| compound | space group | case | experiment | method | remark | result |
|---|---|---|---|---|---|---|
| molybdenum ditelluride | - | 2D sheet | - | DFT (LDA) | - | electron affinity 3.91 eV |
| La3Sn | Pm-3m | - | volume = 33.65 Å³/atom (diffraction) | PET-MAD-S 1.6 (machine-learned potential) | - | volume 32.3 Å³ per atom |
| MgZnO2 | P3m1 | P3m1 configuration, 25% heteroatomic pairs | - | DFT (r2SCAN) | doubtful: it includes the strain energy of another functional's geometry | energy relative to the P3m1 order with 38% unlike pairs 1.456 meV/atom |
| Ni3Au3Sn2 | Pm | - | - | PET-OMat-S (machine-learned potential) | - | lowest optical phonon at the zone centre (negative if imaginary) 29.62 cm⁻¹ |
| Pt3Ag3SnSb | Pmm2 | - | - | DFT (PBE) | - | formation energy -0.11 eV per atom |
| Sr2ZrPbO6 | Amm2 | - | - | HSEsol | - | calculated band gap 2.10 eV |
| Sr14Fe3As12 | R3 | - | - | DFT (PBE) | - | net magnetic moment 0.41 μB per atom |
| monoclinic aluminium niobate | C2/m | (001) in-plane biaxial strain of -1.5% | - | HSEsol | - | calculated smallest direct gap 5.308 eV |